Computed values

crystal  space group  case  observed  theory  remark  result
antiperovskite Co₃MgC  -  -  -  DFT-r2SCAN  doubtful: the cell isn't fully relaxed  E_form 0.04 eV per atom
intermetallic BaPt₃Ni₂  P6/mmm  -  -  MACE-MPA-0 (machine-learned potential)  -  bulk modulus 132 GPa
IrTeI  P3m1  -  -  PET-MAD-S 1.6+D3(BJ) (machine-learned potential)  without LO-TO splitting  ω_max(Γ) 200 cm^-1
intermetallic Mg₄ZnAl  I422  -  -  DFT-HSE06  -  bulk modulus 46 GPa
cobalt silicide (Co₃Si)  P6₃/mmc  uniaxial strain ∥ [0001]: +2.4%  -  MS-B86bl  -  near-Fermi-level density of states (DOS, window half-width ≈ 0.2 eV) 0.824 states/eV per atom; strain energy 7.860 meV per atom; applied uniaxial stress (σ > 0 for tension) 10.29 GPa
B₄N₂AsP  Pm  at 1.5 GPa  -  DFT-r2SCAN  -  minimum optical phonon frequency ω_min at the Γ point (imaginary modes negative) 174.2 cm^-1
Zr₄Si₇Ge  Cm  -  -  DFT-PBEsol  -  bulk modulus 133 GPa
cesium potassium gold phosphide (CsKAuP)  P2₁/m  at 1 GPa  -  DFT-HSE06  -  calculated band-gap energy 1.35 eV
Ga4AlNSb4  R3m  -  -  DFT-r2SCAN  -  minimum optical phonon frequency ω_min at the Γ point (imaginary modes negative) -98.10 cm^-1
intermetallic TiPtNiZn  I-4m2  uniaxial strain ∥ [100]: -0.75%  -  WC  -  Fermi-surface average of v_F 1.606 10⁵ m/s
rhombohedral Al₄C₃  -  -  band gap = 2.3 eV (single crystal, optical absorption)  DFT (LDA)  -  calculated band-gap energy 1.29 eV
indium gallium aluminum phosphide (InGa₂Al₂P₅)  I-4m2  fixed InGa₂Al₂As₅ cell  -  PET-MAD-S 1.6 (machine-learned potential)  -  minimum optical phonon frequency ω_min at the Γ point (imaginary modes negative) 69.69 cm^-1
Ta2PtAl3  R-3m  -  -  DFT-HSE06  -  V/N 15.4 Å^3/atom
cobalt nickel silicide (Co₃NiSi₄)  R3  -  -  MS2  doubtful: it includes the strain energy of another functional's geometry  E_form -0.42 eV per atom
Sc2Se2Te  Immm  -  -  DFT-PBEsol  doubtful  total (electronic + ionic) dielectric constant 24.8
Cs5K3S2Se2  Cm  +1.2% uniaxial strain along [100]  -  DD-RSH-CAM  -  calculated lowest direct bandgap 4.075 eV
indium aluminum nitride (InAlN₂)  P3m1  ε = +1.6% along [1-100], all other strain components zero  -  DFT-r2SCAN  -  strain energy 2.764 meV per atom; applied uniaxial stress (σ > 0 for tension) 4.337 GPa
B6N5As  Pmm2  -  -  MS0  -  V/N 7.0 Å^3/atom
Sr₂ZnCdO₂Te₂  Cm  -  -  DFT-HSE06  -  calculated band-gap energy 2.36 eV
TiMoSi3C5  P3m1  +2% biaxial strain in the (0001) plane  -  LDA (VWN)  -  calculated band-gap energy 0.00 eV
Ag₂InGaSSe₃  P1  -  -  DFT-r2SCAN  -  minimum optical phonon frequency ω_min at the Γ point (imaginary modes negative) 22.84 cm^-1
Pt2Au  Immm  -  -  AM05  -  near-Fermi-level density of states (DOS, window half-width ≈ 0.2 eV) 1.388 states/eV per atom; Fermi-surface average of v_F 3.374 10⁵ m/s
intermetallic Mo₅Sn  Cmmm  fixed Ta₅Sn cell  -  DFT-HSE06  -  calculated band-gap energy 0.00 eV
scandium telluride (Sc₄Te₃)  R-3m  -  -  DFT-HSE06  doubtful: it includes the strain energy of another functional's geometry  E_form -1.02 eV per atom
Ag₂CaSiTe₄  I-42m  -  -  DFT-r2SCAN  -  directionally averaged hole effective mass (harmonic mean) 0.446 m₀
intermetallic CaMgAu₂  P4/mmm  [100]–[001] shear strain: +3.6%  -  MGGAC  -  near-Fermi-level density of states (DOS, window half-width ≈ 0.2 eV) 0.371 states/eV per atom; Fermi-surface average of v_F 8.619 10⁵ m/s
Ca₂Hg₂SiGe  P-6m2  -  -  PET-OMAD-S (machine-learned potential)  -  second-order elastic constant C44 28.07 GPa; polycrystalline Poisson's ratio ν (Hill average) 0.242; longitudinal acoustic velocity (polycrystalline average) 3.646 km s⁻¹; aggregate shear-wave velocity V_S 2.127 km s⁻¹; θ_D from the mean sound velocity 247.3 K
Sr₃Sc₂Cu₂O₅Se₂  I4/mmm  -  -  MACE-MPA-0+D3(BJ) (machine-learned potential)  without LO-TO splitting  ω_max(Γ) 729 cm^-1
intermetallic MnCo  Pmma  at 2 GPa  -  PET-OMAD-S (machine-learned potential)  -  minimum optical phonon frequency ω_min at the Γ point (imaginary modes negative) 168.1 cm^-1
SrLaAuSTe₂  Cmcm  (001)-plane biaxial strain: +1.6%  -  DFT-PBEsol  doubtful  average electronic part of the relative permittivity 10.14; static refractive index n(0) averaged over directions 3.184
intermetallic SrNiIn₃  Fmm2  -  -  DFT-r2SCAN  doubtful  near-Fermi-level density of states (DOS, window half-width ≈ 0.4 eV) 0.503 states/eV per atom
intermetallic Co₂NiAl₃  C2/m  (001)-plane biaxial strain: -3%  -  DFT-HSE06  without LO-TO splitting  ω_max(Γ) 444 cm^-1